[non-SCC DFTB+LJ (tight binding)] molybdenum sulfide (MoS2), nanosheet, biaxially strained in plane by -2.4%: lowest optical phonon at the zone centre (negative if imaginary) = 477.9 cm⁻¹
[PBEsol] rutile GeO2 (space group P42/mnm), +0.8% uniaxial strain along [100]: lowest optical phonon at the zone centre (negative if imaginary) = 153.0 cm⁻¹, mean electronic relative permittivity = 4.413, long-wavelength refractive index (mean over directions) = 2.101 [experiment: unstrained GeO2 (P42/mnm): electronic permittivity = 4.4 (along c); unstrained GeO2 (crystalline, 6-coordinated Ge, P42/mnm): refractive index = 2.016 (at 589 nm, mean over crystal directions if anisotropic)]
[PBE] ZrSeTe, sheet, on the lattice of MoSeTe: lowest optical phonon at the zone centre (negative if imaginary) = 51.09 cm⁻¹
[PET-OMat-S+D3(BJ) (machine-learned potential)] hafnium platinum silicide (HfPtSi) (space group Pnma), biaxially strained by +0.5% in the (001) plane: lowest optical phonon at the zone centre (negative if imaginary) = 83.01 cm⁻¹